{"compound": "In3O3F2", "space_group": "C2/m, monoclinic", "method": "DFT-HSE06", "calculated direct gap Eg^dir [eV]": 3.13, "density ρ [g/cc]": 5.28, "energy relative to the most stable decomposition products [meV/atom]": 96}
{"compound": "GaAsS3", "space_group": "Cmc21, orthorhombic", "method": "DD-r2SCANH with spin-orbit coupling", "calculated bandgap [eV]": 2.1}
{"compound": "Re2Al3Si", "space_group": "P4mm, tetragonal", "method": "DFT-r2SCAN", "net magnetization [Bohr magnetons per atom]": 0.1}
{"compound": "CsSiAsTe", "space_group": "P-43m, cubic", "method": "DFT-HSE06", "calculated bandgap [eV]": 2.4}
{"compound": "InAl3P4", "space_group": "I-42m, tetragonal", "method": "DFT-HSE06", "net magnetization [Bohr magnetons per atom]": 0.0}
{"compound": "CdIn3SnP5", "space_group": "C2221, orthorhombic", "system": "(601) slab", "method": "r2SCAN+rVV10", "specific surface energy [J/m2]": 0.9}
{"compound": "Rb2MgGeO4", "space_group": "Pca21, orthorhombic", "method": "DFT-HSE06", "calculated bandgap [eV]": 5.3}
{"compound": "V2Al2C", "space_group": "R-3m", "method": "DFT-r2SCAN", "heat of formation [eV/atom]": -0.5}
{"compound": "Lu2ZnS4", "space_group": "P63mc, hexagonal", "method": "DFT-r2SCAN", "B0 [GPa]": 75}
{"compound": "Na2ZnSn4Ge", "space_group": "I-42d", "method": "DFT-r2SCAN", "density ρ [g/cc]": 5.13, "energy relative to the most stable decomposition products [meV/atom]": -2, "cohesion energy [eV/atom]": 2.73}
{"compound": "Li2SnS3", "space_group": "C2/m, monoclinic", "measured": "Li2SnS3 (C2/c): band gap = 2.38 eV", "method": "DFT-HSE06", "calculated direct gap Eg^dir [eV]": 2.53}
{"compound": "LiHoSe2", "space_group": "R-3m, rhombohedral", "method": "r2SCAN+rVV10", "remark": "4f moments left out", "net magnetization [Bohr magnetons per atom]": 0.0}
{"compound": "Rb2PtAs2", "space_group": "Cmcm", "method": "HSE06 with spin-orbit coupling", "calculated bandgap [eV]": 1.1}
{"compound": "ScAgCd", "space_group": "I4mm", "system": "(110) surface", "method": "r2SCAN+rVV10", "specific surface energy [J/m2]": 1.1}
{"compound": "Ag3Sn2Ge3P6", "space_group": "I-43m, cubic", "system": "temperature: 300", "method": "DFT-r2SCAN", "four-phonon contribution to the total scattering rate of heat-carrying phonons at 300 K (BTE, r2SCAN) [%]": 18.8}
{"compound": "ZnBeTe2", "space_group": "I-42d, tetragonal", "method": "HSEsol", "optical dielectric constant": 7.22, "lowest zone-center optical phonon frequency [cm^-1]": 70, "highest zone-centre phonon wavenumber with the longitudinal-optical (LO) correction [cm^-1]": 488}
{"compound": "Ca4SbBr5", "space_group": "Cmmm, orthorhombic", "system": "carriers: holes", "method": "PBEsol, with HSE06's band energies", "hole mobility along the highest-mobility axis (full matrix elements) [cm²/(V s)]": 27, "weighted hole mobility μ(m*_DOS/me)^(3/2) [cm²/(V s)]": 25, "momentum relaxation time τm for holes [fs]": 6, "thermopower magnitude at a hole density of 10¹⁸ cm⁻³ from the same model [μV/K]": 480, "valence-band DOS mass m*_DOS based on HSE06 band energies [mₑ]": 1.39}
{"compound": "NbTcGa2Al8", "space_group": "P312, trigonal", "method": "DFT-r2SCAN", "density ρ [g/cc]": 4.92, "energy relative to the most stable decomposition products [meV/atom]": 78, "cohesion energy [eV/atom]": 4.18, "density of states at the Fermi level [per eV per atom]": 0.18}
{"compound": "CuNOF4", "space_group": "C2/m", "method": "r2SCAN+rVV10", "B0 [GPa]": 45}
{"compound": "AcN", "space_group": "R3m", "method": "optB86b-vdW", "calculated direct gap Eg^dir [eV]": 0.61}
{"compound": "CaAl3(NO2)F12", "space_group": "C2/m", "method": "r2SCAN+rVV10", "heat of formation [eV/atom]": -3.2}
{"compound": "Gd2PdO4", "space_group": "Cmce", "system": "temperature: 300", "method": "Boltzmann equation in PET-OMat, on a structure that the potential relaxed and DFT didn't", "orientationally averaged κph at T = 300 K from the BTE with MLIP force constants [W/m·K]": 9.26, "κph at 300 K along the most thermally conductive direction, from the BTE using a machine learning potential (MLP) [W/m·K]": 11.56, "phonon thermal conductivity κph in the direction where it is lowest, from the Boltzmann equation with an ML potential at 300 K [W/m·K]": 5.60, "lattice thermal conductivity anisotropy ratio κ_max/κ_min at 300 K (BTE, machine-learned potential)": 2.06, "mean phonon thermal conductivity κph at 300 K for isotopically pure material (Boltzmann transport, machine-learned force field) [W/m·K]": 9.41, "phonon ⟨Γ/ω⟩ at 300 K (MLIP, BTE) [%]": 1.92}
{"compound": "beta-Cd3TeO6", "method": "DD-RSH-CAM with spin-orbit coupling", "calculated DD-RSH-CAM minimum direct gap minus fundamental gap [eV]": 0.07}
{"compound": "Zr3Te4", "space_group": "R3m, rhombohedral", "method": "r2SCAN+rVV10", "shear modulus [GPa]": 26, "Young's modulus [GPa]": 66}
{"compound": "(SOF3)(BF4)", "space_group": "R3m, rhombohedral", "method": "HSE06+D3", "heat of formation [eV/atom]": -2.1}
{"compound": "Cu7Be6", "space_group": "P4/m, tetragonal", "system": "(150) slab", "method": "DFT-r2SCAN", "specific surface energy [J/m2]": 1.9}
{"compound": "Y2Se3", "space_group": "R-3c, rhombohedral", "method": "r2SCAN+rVV10", "net magnetization [Bohr magnetons per atom]": 0.0}
{"compound": "Dy4Mg2ZrGeO12", "space_group": "P-1, triclinic", "method": "r2SCAN+rVV10", "volume per atom [A^3/atom]": 11}
{"compound": "ScMoC2", "space_group": "P63/mmc, hexagonal", "method": "isotropic Eliashberg theory in PBEsol", "superconducting Tc within the isotropic approximation to Eliashberg theory [K]": 40.7}
{"compound": "Pt2GeP2S", "space_group": "P21", "system": "temperature: 300, mass of: Ge, mass: 31.0", "method": "Boltzmann equation in PET-MAD, on a structure that the potential relaxed and DFT didn't, with Ge's mass set to 31", "relative coherence contribution to the lattice thermal conductivity at 300 K (BTE, machine-learned potential, mass of one element modified) [%]": 0.15, "proportion of heat-carrying phonon scattering due to 4-phonon interactions at 300 K (Peierls-Boltzmann equation, machine-learning force field, one element assigned a different mass) [%]": 3.8, "Λ50 at 300 K (phonon BTE, MLIP, mass of one element changed) [nm]": 179.0, "κ_lat(300 K) along the a axis from the BTE with MLIP force constants and mass substitution on one element [W/m·K]": 33.27, "κph,b (300 K, BTE with an ML potential, modified mass for one atomic species) [W/m·K]": 33.53, "lattice thermal conductivity along the c axis at 300 K (BTE, machine-learning potential) with the atomic mass of one element changed [W/m·K]": 32.37}
{"compound": "Ni2Be6Si", "space_group": "I41/amd, tetragonal", "system": "(116) slab, spin-restricted", "method": "DFT-r2SCAN", "specific surface energy [J/m2]": 2.1}
{"compound": "Rb4Au3Br", "space_group": "Im-3m", "method": "G0W0 with the Wannier-Mott model (from r2SCAN)", "remark": "with the binding by the Wannier-Mott model", "calculated optical bandgap at the G0W0/BSE level [eV]": 2.84}